Within HSE06, cubic Hf-Fe-Co-Ga compound HfFeCoGa (F-43m) (remark: without LO-TO splitting) is found to have a highest phonon wavenumber at q = 0 (without LO–TO splitting) of 275 cm-1.
hexagonal Hf-Zr compound HfZr2 (P6/mmm) was studied in HSE03 (remark: without LO-TO splitting), where its highest phonon wavenumber at q = 0 (without LO–TO splitting) equals 153 cm-1.
cubic hafnium zirconium nitride HfZr3N (Pm-3m) was studied in PET-OMAD-S (machine-learned potential) (remark: without LO-TO splitting), where its highest phonon wavenumber at q = 0 (without LO–TO splitting) equals 499 cm-1.
Within r2SCAN, orthorhombic zinc gallium lead nitride ZnGa2PbN4 (Pmm2) (remark: without LO-TO splitting) is found to have a highest phonon wavenumber at q = 0 (without LO–TO splitting) of 660 cm-1.
Nb2Cr3Mo (R-3m) (-0.5% biaxial strain in the (0001) plane) was studied in PBEsol (remark: without LO-TO splitting), where its highest phonon wavenumber at q = 0 (without LO–TO splitting) equals 404 cm-1.
Within rVV10, 2H-tantalum(IV) selenide (+1.6% [1-100] uniaxial strain, lateral dimensions fixed) (remark: without LO-TO splitting) is found to have a highest phonon wavenumber at q = 0 (without LO–TO splitting) of 245 cm-1.
Within r2SCAN, monoclinic AlB4N3P2 (Cm) (remark: without LO-TO splitting) is found to have a highest phonon wavenumber at q = 0 (without LO–TO splitting) of 1278 cm-1.
tetragonal Ca2HgNAs (P4/mmm) was studied in PET-OMAD-S (machine-learned potential) (remark: without LO-TO splitting), where its highest phonon wavenumber at q = 0 (without LO–TO splitting) equals 562 cm-1.
Within PBEsol, tetragonal Rb2GeF4Br2 (I4/mmm) (under biaxial strain of +2.25% in the (100) plane) (remark: without LO-TO splitting) is found to have a highest phonon wavenumber at q = 0 (without LO–TO splitting) of 552 cm-1.
monoclinic W-Ti compound WTi4 (C2/m) was studied in PET-OMAD-S (machine-learned potential) (remark: without LO-TO splitting), where its highest phonon wavenumber at q = 0 (without LO–TO splitting) equals 230 cm-1.
trigonal SnGe3S4 (P3m1) was studied in rVV10 (remark: without LO-TO splitting), where its highest phonon wavenumber at q = 0 (without LO–TO splitting) equals 308 cm-1.
Within Stillinger-Weber (force field), trigonal Cd6S3Se2Te (P3m1) (remark: without LO-TO splitting) is found to have a highest phonon wavenumber at q = 0 (without LO–TO splitting) of 364 cm-1.
Within HSE06, orthorhombic Ga4PAsSb2 (Pmm2) (ε_[010] = +0.75%, uniaxial) (remark: without LO-TO splitting) is found to have a highest phonon wavenumber at q = 0 (without LO–TO splitting) of 330 cm-1.
Within PET-OMAD-S (machine-learned potential), tetragonal Sc-Ru-In compound Sc2RuIn (P4/mmm) (at 4.5 GPa) (remark: without LO-TO splitting) is found to have a highest phonon wavenumber at q = 0 (without LO–TO splitting) of 308 cm-1.
zincblende gallium(III) nitride (F-43m) (ε_[111] = +1.5%, uniaxial) was studied in r2SCAN (remark: without LO-TO splitting), where its highest phonon wavenumber at q = 0 (without LO–TO splitting) equals 545 cm-1. In the lab, unstrained GaN (F-43m) shows a highest zone-centre phonon of 552 cm⁻¹.
hexagonal Ti-Co compound Ti3Co (P6_3/mmc) was studied in PET-OMat-S (machine-learned potential) (remark: without LO-TO splitting), where its highest phonon wavenumber at q = 0 (without LO–TO splitting) equals 315 cm-1.
MnFeNiGa (F-43m) (at 5 GPa) was studied in PBEsol (remark: without LO-TO splitting), where its highest phonon wavenumber at q = 0 (without LO–TO splitting) equals 274 cm-1.
Within PBEsol, Mg2CdSc6Ga3 (Cmmm) (remark: without LO-TO splitting) is found to have a highest phonon wavenumber at q = 0 (without LO–TO splitting) of 281 cm-1.
orthorhombic strontium cadmium antimonide Sr2CdSb2 (Cmc2_1) was studied in r2SCAN (remark: without LO-TO splitting), where its highest phonon wavenumber at q = 0 (without LO–TO splitting) equals 153 cm-1.
rhombohedral scandium indium nitride ScInN2 (R-3m) was studied in PBEsol (remark: without LO-TO splitting), where its highest phonon wavenumber at q = 0 (without LO–TO splitting) equals 582 cm-1.
Within r2SCAN, orthorhombic distrontium stannate (Cmce) (-3% (100) biaxial strain, out-of-plane dimension fixed) (remark: without LO-TO splitting) is found to have a highest phonon wavenumber at q = 0 (without LO–TO splitting) of 832 cm-1.
cubic cadmium scandium carbide CdSc3C (Pm-3m) was studied in r2SCAN (remark: without LO-TO splitting), where its highest phonon wavenumber at q = 0 (without LO–TO splitting) equals 401 cm-1.
Within PBEsol, Ca5NbO6 (C2/m) (remark: without LO-TO splitting) is found to have a highest phonon wavenumber at q = 0 (without LO–TO splitting) of 434 cm-1.
Within PBEsol, tetragonal Y-Pd-Ag compound Y3PdAg2 (P4/mmm) (at 0.5 GPa) (remark: without LO-TO splitting) is found to have a highest phonon wavenumber at q = 0 (without LO–TO splitting) of 166 cm-1.